DFT results

* CsSnH (P21/m): PBEsol lattice constant a 5.685 Å, lattice constant b 4.699 Å, lattice constant c 7.763 Å, density 4.329 g/cm³, mean distance to the nearest neighbour 2.181 Å, β of the conventional cell 110.8 °
* SrBi2TiO6 (R3): r2SCAN lattice constant a 5.912 Å, lattice constant c 14.79 Å, density 7.227 g/cm³, mean distance to the nearest neighbour 2.098 Å
* Li2MgNi3H9 (P-3m1), ε_biax = +1.5% in the (0001) plane: r2SCAN lattice constant a 4.662 Å, lattice constant c 5.550 Å, density 3.550 g/cm³, mean distance to the nearest neighbour 1.752 Å, shortest distance from Li to its first shell of neighbours 2.218 Å, longest distance from Li to its first shell of neighbours 2.357 Å
* C15 TaV2 (Fd-3m): PBEsol lattice constant a 7.052 Å, density 10.71 g/cm³, mean distance to the nearest neighbour 2.637 Å [measured: a = 7.16 Å (diffraction)]
* ordered Sn1.5GeSi0.5N4 (R3m), +1% strain applied along the [1-100] axis: HSE06 lattice constant a 6.076 Å, lattice constant c 14.74 Å, density 6.825 g/cm³, mean distance to the nearest neighbour 1.927 Å, shortest distance from Si to its first shell of neighbours 1.781 Å, longest distance from Si to its first shell of neighbours 1.856 Å
* ordered Sc2In0.5Ga0.5N (P-6m2): PBEsol lattice constant a 3.213 Å, lattice constant c 14.37 Å, density 5.072 g/cm³, mean distance to the nearest neighbour 2.412 Å
* Na4UO5 (I4/m), +1.5% uniaxial strain along [001]: r2SCAN lattice constant a 7.449 Å, lattice constant c 4.702 Å, density 5.219 g/cm³, mean distance to the nearest neighbour 2.177 Å, shortest distance from O to its first shell of neighbours 2.019 Å, longest distance from O to its first shell of neighbours 2.368 Å [measured: unstrained Na4UO5 (I4/m): a = 7.549, c = 4.637 Å (300 K, powder X-ray diffraction)]
* carbon bisulfide (CS2) (P42/mnm), under 2 GPa: r2SCAN+rVV10 lattice constant a 4.872 Å, lattice constant c 5.567 Å, density 1.913 g/cm³, mean distance to the nearest neighbour 1.549 Å [measured: CS2 (Cmce) at ambient pressure: density 1.554 g/cm³]
* In7GaSb8 (P-4m2), +1.6% uniaxial strain along [110]: r2SCAN lattice constant a 4.627 Å, lattice constant c 25.89 Å, density 5.536 g/cm³, mean distance to the nearest neighbour 2.816 Å, shortest distance from Ga to its first shell of neighbours 2.725 Å, longest distance from Ga to its first shell of neighbours 2.725 Å
* Mg3Cd2ZnTe6 (P-4m2), +1.5% strain applied along the [001] axis: HSE06 lattice constant a 4.524 Å, lattice constant c 19.65 Å, density 4.662 g/cm³, mean distance to the nearest neighbour 2.777 Å, shortest distance from Zn to its first shell of neighbours 2.703 Å, longest distance from Zn to its first shell of neighbours 2.703 Å
* Rh2Co8Ni (C2/m): r2SCAN lattice constant a 12.77 Å, lattice constant b 3.614 Å, lattice constant c 5.732 Å, density 9.663 g/cm³, mean distance to the nearest neighbour 2.459 Å, β of the conventional cell 107.1 °
* HgZnSSe (P63mc): HSE06 lattice constant a 4.104 Å, lattice constant c 13.46 Å, density 6.377 g/cm³, mean distance to the nearest neighbour 2.434 Å
* elemental tantalum (Ta) (Fd-3m): r2SCAN lattice constant a 7.646 Å, density 16.13 g/cm³, mean distance to the nearest neighbour 2.859 Å [measured: Ta (Im-3m): density 16600 kg/m³ (at STP)]
* C4Cl3CoO4Sn (R3): HSE06+D3 lattice constant a 10.12 Å, lattice constant c 9.257 Å, density 2.401 g/cm³, mean distance to the nearest neighbour 1.554 Å
* Ti2Sn (P63/mmc), -3% strain applied along the [11-20] axis: r2SCAN lattice constant a 4.749 Å, lattice constant c 5.642 Å, density 6.617 g/cm³, mean distance to the nearest neighbour 2.742 Å, shortest distance from Sn to its first shell of neighbours 2.703 Å, longest distance from Sn to its first shell of neighbours 3.114 Å [measured: unstrained Ti2Sn (hP6, P63/mmc): a = 4.65 Å]
* VMo2PtTe8 (P2/m): rev-vdW-DF2 lattice constant a 6.368 Å, lattice constant b 3.657 Å, lattice constant c 13.36 Å, density 7.783 g/cm³, mean distance to the nearest neighbour 2.728 Å, β of the conventional cell 90.14 °
* IrRh5Al8 (P2/m), ε_biax = -1.5% in the (001) plane: r2SCAN lattice constant a 7.042 Å, lattice constant b 4.129 Å, lattice constant c 7.325 Å, density 7.610 g/cm³, mean distance to the nearest neighbour 2.486 Å, shortest distance from Al to its first shell of neighbours 2.464 Å
* MgCd6S7 (R3m): HSE06 lattice constant a 4.147 Å, lattice constant c 70.82 Å, density 4.360 g/cm³, mean distance to the nearest neighbour 2.526 Å, shortest distance from Cd to its first shell of neighbours 2.542 Å, longest distance from Cd to its first shell of neighbours 2.554 Å
* HfTaSnSe6 (Cm), under 4.5 GPa: r2SCAN+D3(BJ) lattice constant a 13.28 Å, lattice constant b 3.610 Å, lattice constant c 8.632 Å, density 7.828 g/cm³, mean distance to the nearest neighbour 2.600 Å, shortest distance from Ta to its first shell of neighbours 2.547 Å
* Sr3Ga3Ge2TaO14 (P321), +1% biaxial strain in the (0001) plane: HSE06 lattice constant a 8.502 Å, lattice constant c 5.081 Å, density 5.337 g/cm³, mean distance to the nearest neighbour 1.893 Å, shortest distance from Ge to its first shell of neighbours 1.711 Å, longest distance from Ge to its first shell of neighbours 1.768 Å
* Ti2AsPSe8 (C2/m), ε_biax = -1.2% in the (001) plane: r2SCAN+D3(BJ) lattice constant a 11.91 Å, lattice constant b 6.866 Å, lattice constant c 8.669 Å, density 5.265 g/cm³, mean distance to the nearest neighbour 2.511 Å, shortest distance from Se to its first shell of neighbours 2.475 Å
* TaRh5 (Cmmm), +1% biaxial strain in the (010) plane: r2SCAN lattice constant a 3.888 Å, lattice constant b 11.39 Å, lattice constant c 3.901 Å, density 13.37 g/cm³, mean distance to the nearest neighbour 2.692 Å, shortest distance from Rh to its first shell of neighbours 2.685 Å
* Cs2NiTeO6 (P-3m1): HSE06 lattice constant a 6.514 Å, lattice constant c 5.062 Å, density 4.893 g/cm³, mean distance to the nearest neighbour 2.162 Å, shortest distance from Ni to its first shell of neighbours 1.894 Å, longest distance from Ni to its first shell of neighbours 1.894 Å
* Li2TeI6 (R-3): HSE06+D3 lattice constant a 7.290 Å, lattice constant c 21.03 Å, density 4.647 g/cm³, mean distance to the nearest neighbour 2.941 Å
* Ti2CoPd2Si4 (P-3m1): r2SCAN lattice constant a 4.025 Å, lattice constant c 9.884 Å, density 5.746 g/cm³, mean distance to the nearest neighbour 2.413 Å, shortest distance from Ti to its first shell of neighbours 2.343 Å, longest distance from Ti to its first shell of neighbours 2.518 Å
* ordered Hf0.5Ti0.5Ir2Zn (P4/mmm), P4/mmm chemical order, 100% hetero-pairs: r2SCAN lattice constant a 4.359 Å, lattice constant c 6.210 Å, density 15.85 g/cm³, mean distance to the nearest neighbour 2.661 Å
* Al5SiS4 (I4/m), under 8 GPa: PBEsol lattice constant a 7.894 Å, lattice constant c 4.970 Å, density 3.123 g/cm³, mean distance to the nearest neighbour 2.463 Å, shortest distance from Al to its first shell of neighbours 2.456 Å, longest distance from Al to its first shell of neighbours 2.548 Å
* SrPbMo2O8 (I-4): HSE06 lattice constant a 5.449 Å, lattice constant c 12.11 Å, density 5.679 g/cm³, mean distance to the nearest neighbour 1.906 Å, shortest distance from Pb to its first shell of neighbours 2.626 Å, longest distance from Pb to its first shell of neighbours 2.657 Å
* Pt2NiPdS8 (P-1): r2SCAN+rVV10 lattice constant a 6.048 Å, lattice constant b 6.099 Å, lattice constant c 7.028 Å, density 6.330 g/cm³, mean distance to the nearest neighbour 2.323 Å
* argentic fluoride (AgF2) (Cmce), ε_biax = +1% in the (010) plane: r2SCAN+D3(BJ) lattice constant a 5.739 Å, lattice constant b 5.574 Å, lattice constant c 5.245 Å, density 5.774 g/cm³, mean distance to the nearest neighbour 2.086 Å, shortest distance from Ag to its first shell of neighbours 2.086 Å [measured: unstrained AgF2 (Pbca): density 5.942 g/cm³ (293 K)]
* Zr2NiSbP (P63/mmc): r2SCAN lattice constant a 3.840 Å, lattice constant c 14.43 Å, density 7.097 g/cm³, mean distance to the nearest neighbour 2.593 Å, shortest distance from Sb to its first shell of neighbours 2.906 Å, longest distance from Sb to its first shell of neighbours 2.906 Å
* CrPd5P (P4/mmm): PBEsol lattice constant a 3.872 Å, lattice constant c 6.755 Å, density 10.09 g/cm³, mean distance to the nearest neighbour 2.491 Å